ZrAl2O5 (Cmcm) was studied in DFT-r2SCAN, where its a-axis length equals 3.632 Å, its b equals 9.538 Å, its length of lattice vector c equals 10.29 Å, its crystal density equals 4.196 g/cm3, its average distance from each atom to its closest neighbor equals 1.883 Å and its distance from zirconium to the closest atom in its first coordination shell equals 2.000 Å.
Ga8N5P3 (P3m1) (-1.5% equibiaxial strain in (0001)) was studied in DFT-PBE, where its a-axis length equals 3.413 Å, its length of lattice vector c equals 23.05 Å, its crystal density equals 5.146 g/cm3, its average distance from each atom to its closest neighbor equals 2.064 Å, its distance from phosphorus to the closest atom in its first coordination shell equals 2.240 Å and its distance from P to its farthest first-shell neighbor equals 2.400 Å.
TaTiC2 (C2/m) (uniaxial strain ε = +2.25% along [001]) was studied in DFT-PBEsol, where its volume equals 10.6 A^3/atom.
Within PBE+D3(BJ), HfCl4 (P2/c) (-1.5% equibiaxial strain in (001)) is found to have a volume of 26.7 A^3/atom. Experiment gives unstrained HfCl4 (P2/c) a volume of 27.35 Å³/atom (diffraction).
Within RPBE, alpha-quartz SiO2 (P3221) (-3% biaxial strain in the (0001) plane) is found to have a volume of 13.2 A^3/atom. In the lab, unstrained SiO2 (P3221) shows a volume of 12.56 Å³/atom (diffraction).
ordered Ge0.5Sn0.5S1.5Se0.5 (P3m1) (lattice fixed to that of ZrSnS3Se) was studied in DFT (LDA) (remark: doubtful: the gap is so narrow that the bands may be crossed or inverted), where its calculated minimum direct energy gap equals 0.449 eV.
hexagonal MoP (-2.4% equibiaxial strain in (0001)) was studied in DFT-PBEsol, where its ε_zz (z normal to the (0001) plane) equals 1.641 %.
Within DFT-r2SCAN, Al3LuLa2O9 (P-3m1) is found to have a m_e* of 0.53 m_e.
CoNi2Ru (P3m1) was studied in DFT (LDA) (remark: doubtful: it includes the strain energy of another functional's geometry), where its formation enthalpy equals 0.13 eV per atom.
Within DFT-PBE, CsRbGeBr3I3 (C2) is found to have a volume of 39.9 A^3/atom.
Within DFT-PBE, ZnNiLa (P-62m) is found to have a calculated energy gap of 0.00 eV.
A two-dimensional crystal of Bi2Te2Se (isotropic in-plane strain of +2%) was studied in HSE06@PBE, where its E_vac − E_CBM equals 4.64 eV.
Within GFN1-xTB (tight binding), zinc-blende GaAs is found to have an arithmetic mean of the Voigt and Reuss shear moduli of 29.76 GPa, a polycrystalline Young's modulus (Hill) of 75.79 GPa, a C11 of 83.78 GPa, a C12 of 41.77 GPa and a C44 of 37.58 GPa. Measurements on it find a shear modulus of 46.6 GPa, a Young's modulus of 117 GPa, a C11 of 119 GPa (zincblende, 300 K, recommended value), a C12 of 53.8 GPa (zinc blende, 300 K) and a C44 of 59.5 GPa (zinc blende, single crystal, 300 K).
Within DFT-r2SCAN, PbMgLi2 (P63/mmc) (+2.4% (10-10) biaxial strain, out-of-plane dimension fixed) is found to have a ΔE vs. the undeformed cell of 5.239 meV/atom and a direction-averaged in-plane stress σ_ip (positive for tension) of 1.459 GPa.
ordered Hf0.125Zr0.75Ti0.125N (P2/m) (uniaxial strain ε = -3% along [010]) was studied in DFT-r2SCAN, where its volume equals 11.5 A^3/atom.
In3Cu3Sb2 (Pmm2) was studied in MACE-MPA-0 (machine-learned potential), where its formation enthalpy equals 0.09 eV per atom.